Calculated properties

Calculations on beta-Y2Si2O7 (C2/m) (+0.5% uniaxial strain along [010]) with MACE-MPA-0 (machine-learned potential) (remark: without LO-TO splitting) yield a top zone-centre optical mode of 1032 cm^-1.
With r²SCAN, we obtain for a 2D slab of Mo1 Te4 W1 a calculated band gap of 1.1 eV.
Calculations on WSTe (Cm) (-0.8% uniaxial strain along [100]) with PET-OMAD-S+D3(BJ) (machine-learned potential) yield an atomic volume of 20 Å³ per atom.
Calculations on A15 Mo3Pt (-1% (111) biaxial strain) with EAM (force field) yield a strain energy Es of 3.707 meV atom⁻¹ and a mean in-plane stress σ∥ (positive = tensile) of -3.714 GPa.
With GGA-PBE, we obtain for Al1 Sn2 V2 (Cmce) a net spin moment of 0.0 μB/atom.
With PET-MAD-S 1.6 (machine-learned potential), we obtain for Nb3 P5 Ta2 (R-3m) an elastic modulus C44 of 75.20 GPa, a Voigt-Reuss-Hill Poisson ratio ν_VRH of 0.337, a vL (polycrystal) of 5.333 km s⁻¹, an aggregate shear-wave velocity VS of 2.647 km s⁻¹ and a θD from elastic constants of 348.0 K.
With DFT-LDA, we obtain for As1 In2 P1 (P-4m2) (remark: doubtful: the gap is so narrow that the bands may be crossed or inverted) a calculated lowest direct bandgap of 0.091 eV.
With r²SCAN, we obtain for As2 Co2 Sr1 (I4/mmm) a volumetric mass density of 6.517 g/cm³, a mean distance to the closest neighbouring atom of 2.503 angstrom, a lattice parameter a of 3.991 angstrom, a cell parameter along the c axis of 11.37 angstrom and an average Sr-site bond length (20 nearest neighbors) of 3.502 angstrom. In the lab, it shows a = 3.947 Å (ThCr2Si2-type tetragonal, 300 K, powder XRD).
With PBE+D3(BJ), we obtain for NbTiS4 (P-6m2) (+1.12% shear strain between [11-20] and [1-100]) a D(E) averaged from about 0.2 eV below to about 0.2 eV above EF of 0.532 states/eV per atom, a strain energy Es of 0.430 meV atom⁻¹ and a shear stress of 0.655 GPa.
Calculations on GaS (P63mc) with r²SCAN+D3(BJ)-ATM yield an atomic volume of 22 Å³ per atom. Experiment gives GaS (P63/mmc) a volume of 21.57 Å³/atom (diffraction).
Calculations on Ga3 In2 P5 (I-4m2) with GGA-PBE yield a hole eff. mass (directional harmonic avg.) of 0.167 m₀.
With GGA-PBEsol, we obtain for InVSe4 (P21/c) (no spin) a D(E) averaged from about 0.4 eV below to about 0.4 eV above EF of 0.689 states/eV per atom and an energy relative to the ferromagnetically initialized configuration of 108.5 meV per V atom.